According to PBEsol, Ag2Cu7 [I4/mmm] (remark: without LO-TO splitting) has a highest phonon wavenumber at q = 0 (without LO–TO splitting) of 252 cm^-1. At the PBEsol level, BaCaSb [P4/nmm] (remark: without LO-TO splitting) shows a highest phonon wavenumber at q = 0 (without LO–TO splitting) of 204 cm^-1. At the MACE-MPA-0 (machine-learned potential) level, BeZn2STe2 [P63mc] (remark: without LO-TO splitting) shows a highest phonon wavenumber at q = 0 (without LO–TO splitting) of 472 cm^-1. At the PBEsol level, TiRu3Al2 [P-3m1] (remark: without LO-TO splitting) shows a highest phonon wavenumber at q = 0 (without LO–TO splitting) of 352 cm^-1. According to SevenNet-l3i5 (machine-learned potential), IrInO4 [P2/c] (remark: without LO-TO splitting) has a highest phonon wavenumber at q = 0 (without LO–TO splitting) of 687 cm^-1. At the PET-MAD-S 1.6 (machine-learned potential) level, V3Si2 [P4/mbm] (remark: without LO-TO splitting) shows a highest phonon wavenumber at q = 0 (without LO–TO splitting) of 523 cm^-1. At the PBEsol level, YAuAgIn [F-43m] (remark: without LO-TO splitting) shows a highest phonon wavenumber at q = 0 (without LO–TO splitting) of 159 cm^-1. At the PET-OMat-S (machine-learned potential) level, PdNiSn [P21/m] (remark: without LO-TO splitting) shows a highest phonon wavenumber at q = 0 (without LO–TO splitting) of 221 cm^-1. At the PBEsol level, Ti6MoCu [I4/mmm] (remark: without LO-TO splitting) shows a highest phonon wavenumber at q = 0 (without LO–TO splitting) of 254 cm^-1. According to PBEsol, BaRhB [P4/nmm] (remark: without LO-TO splitting) has a highest phonon wavenumber at q = 0 (without LO–TO splitting) of 527 cm^-1. According to PBEsol, MgCd4S3Te2 [I-4m2] (remark: without LO-TO splitting) has a highest phonon wavenumber at q = 0 (without LO–TO splitting) of 302 cm^-1. According to PBEsol, Ti3Pt2NiGe3 [Imm2] (remark: without LO-TO splitting) has a highest phonon wavenumber at q = 0 (without LO–TO splitting) of 309 cm^-1. At the MACE-MPA-0 (machine-learned potential) level, Zr6Mn7 [R-3m] (remark: without LO-TO splitting) shows a highest phonon wavenumber at q = 0 (without LO–TO splitting) of 236 cm^-1. According to PBEsol, BaPdGeSi2 [I4mm] (remark: without LO-TO splitting) has a highest phonon wavenumber at q = 0 (without LO–TO splitting) of 294 cm^-1. At the LDA level, TiSnS4 [P21/c] (remark: without LO-TO splitting) shows a highest phonon wavenumber at q = 0 (without LO–TO splitting) of 356 cm^-1. According to PBEsol, CaY3Zr2N6 [C2/m] (remark: without LO-TO splitting) has a highest phonon wavenumber at q = 0 (without LO–TO splitting) of 575 cm^-1. At the MACE-MPA-0 (machine-learned potential) level, strontium carbonate [Ama2] (remark: without LO-TO splitting) shows a highest phonon wavenumber at q = 0 (without LO–TO splitting) of 1466 cm^-1. In the lab, SrCO3 (Pnma) shows a highest zone-centre phonon of 1546 cm⁻¹ (298 K, Raman spectroscopy). At the PBEsol level, Ti4Co3Pd [R-3m] (remark: without LO-TO splitting) shows a highest phonon wavenumber at q = 0 (without LO–TO splitting) of 267 cm^-1. At the PET-OMAD-S (machine-learned potential) level, CaScB4 [P6/mmm] (remark: without LO-TO splitting) shows a highest phonon wavenumber at q = 0 (without LO–TO splitting) of 669 cm^-1. At the PBEsol level, CaIr2GaSi [P4/nmm] (remark: without LO-TO splitting) shows a highest phonon wavenumber at q = 0 (without LO–TO splitting) of 468 cm^-1. According to r2SCAN, Co4Pd [R-3m] (remark: without LO-TO splitting) has a highest phonon wavenumber at q = 0 (without LO–TO splitting) of 278 cm^-1. According to PBEsol, Ga4AlAsSb4 [Cm] (remark: without LO-TO splitting) has a highest phonon wavenumber at q = 0 (without LO–TO splitting) of 337 cm^-1. At the r2SCAN level, FeRhNi2 [I4/mmm] (remark: without LO-TO splitting) shows a highest phonon wavenumber at q = 0 (without LO–TO splitting) of 267 cm^-1. According to PBEsol, La8Al2Ge [C2/m] (remark: without LO-TO splitting) has a highest phonon wavenumber at q = 0 (without LO–TO splitting) of 234 cm^-1.